At the HSE06 level, InGa3N4 in R3m shows a computed E_gap of 1.75 eV. Measurements on InGa3N4 (alloy, P63mc) find a band gap of 2.55 eV (film, 105 nm, 295 K, optical transmission).
At the MACE-MPA-0+D3(BJ) (machine-learned potential) level, In2Ga3P3As2 in R3m (remark: without LO-TO splitting) shows a maximum zone-center phonon frequency (no LO-TO splitting) of 363 1/cm.
At the AM05 level, Al3NP2 in Imm2 (remark: doubtful: the gap is so narrow that the bands may be inverted) shows a CBM effective mass of 0.34 mₑ.
According to GGA-PBEsol, trigonal Cu2HfP2 in P-3m1 (under 4 GPa) has a wavenumber of the lowest-lying optical phonon at the Brillouin zone centre (negative if imaginary) of 120.2 1/cm.
At the GGA-PBEsol level, orthorhombic MgCd5HfO8 in Immm shows a polycrystalline P-wave velocity of 4.997 km s⁻¹, a transverse elastic wave velocity in the polycrystal of 2.485 km s⁻¹ and a θD^el of 351.5 K.
According to r²SCAN+SOC, tetragonal Ti3MoRu4 in P4/mmm (remark: doubtful: it includes the strain energy of another functional's geometry) has a formation energy from the elements of -0.57 eV/atom.
According to PET-OMAD-S (machine-learned potential), hexagonal V4GaC2As in P-6m2 has a volume per atom of 11.6 Å³ per atom.
According to rev-vdW-DF2, Pd2Ni4ZnCd5 in I4/mmm has a volume per atom of 15.1 Å³ per atom.
According to r²SCAN, monoclinic GeO2 in Cc has a density ρ of 3.586 g/cm³, an avg. NN distance rNN of 1.737 Å, an a-axis length of 5.121 Å, a cell length b of 8.883 Å, a unit cell dimension c of 8.525 Å and a β (conventional cell) of 91.70 deg. In the lab, GeO2 (amorphous) shows a density of 3.667 g/cm³.
At the r²SCAN level, rhombohedral In2Al2As3Sb in R3m (+3% strain applied along the [1-100] axis) shows a strain energy of 6.248 meV/atom and a σ_uniaxial (tensile > 0) of 2.456 GPa.
According to GGA-PBEsol, tetragonal ordered CdS0.5Se0.5 in I41/amd (under 2 GPa) has a N(E) within ~0.2 eV of EF of 0.222 states/eV per atom.
At the HSE06 level, trigonal Ga2AlN2P in P3m1 shows a computed E_gap of 0.00 eV.
According to r²SCAN, orthorhombic NbVB2 in Amm2 has an electron-phonon mass enhancement parameter λ of 0.239 and a conduction-electron mean free path at 300 K of 13.09 nm.
At the GGA-PBEsol level, monoclinic ordered Sn0.5Si0.5O2 in P2/c shows a volume per atom of 9.7 Å³ per atom.
At the HSE06+BSE level, chalcopyrite MgSiN2 in I-42d shows a n at 589 nm including e–h interaction of 2.136.
According to HSE06+D3(BJ), PN2Br5 in P1 has a computed minimum direct band gap of 2.862 eV.